First-principles data

vdW-DF3-opt2 predicts that Ir3SBr7 in P3m1 has a calculated band gap of 1.03 eV.
hybrid DFT (HSE06) predicts that MoS₂ in R-3m has a calculated band gap of 1.57 eV.
hybrid DFT (HSE06) gives RbNa3SnO3 in P21 a calculated band gap of 2.80 eV.
hybrid DFT (HSE06) gives NaPd₄P₂ in P4/nmm a calculated band gap of 0.00 eV.
hybrid DFT (HSE06) gives cubic Cs₂AgBiI₆ a calculated band gap of 1.38 eV.
DFT (PBEsol) predicts that L10 CoPt in P4/mmm has a calculated band gap of 0.00 eV. In the lab, CoPt (phase not stated) shows a band gap of 0 eV (metallic, no gap).
hybrid DFT (HSE06) gives K2CuP in Cmcm a calculated band gap of 1.90 eV.
HSEsol predicts that zinc-blende AlAs in F-43m has a calculated band gap of 1.99 eV. As measured, it has a band gap of 2.15 eV (zincblende, 300 K, indirect).
r2SCAN+rVV10 predicts that CsCu2VS4 in Pma2 has a calculated band gap of 1.17 eV.
DFT (r2SCAN) predicts that SrAl₂Si₂ in P-3m1 has a calculated band gap of 0.00 eV.
hybrid DFT (HSE06) predicts that Ba₃PdS₅ in P6₃/mcm has a calculated band gap of 0.00 eV.
hybrid DFT (HSE06) predicts that La₂MoO₆ in Ccce has a calculated band gap of 4.00 eV. Experiment gives La2MoO6 (I-42m) a band gap of 3.65 eV (powder, absorption edge from reflection spectrum).
DFT (PBE) gives Co2TiSi in Fm-3m a calculated band gap of 0.00 eV.
r2SCAN+rVV10 gives SrYbHf₂O₆ in R3 a calculated band gap of 0.42 eV.
hybrid DFT (HSE06) gives PbI₂ in I-42d a calculated band gap of 2.79 eV. Experimentally, PbI2 (hexagonal, P-3m1) has a band gap of 2.32 eV (298 K).
r2SCANh predicts that KMgSb in P4/nmm has a calculated band gap of 2.15 eV.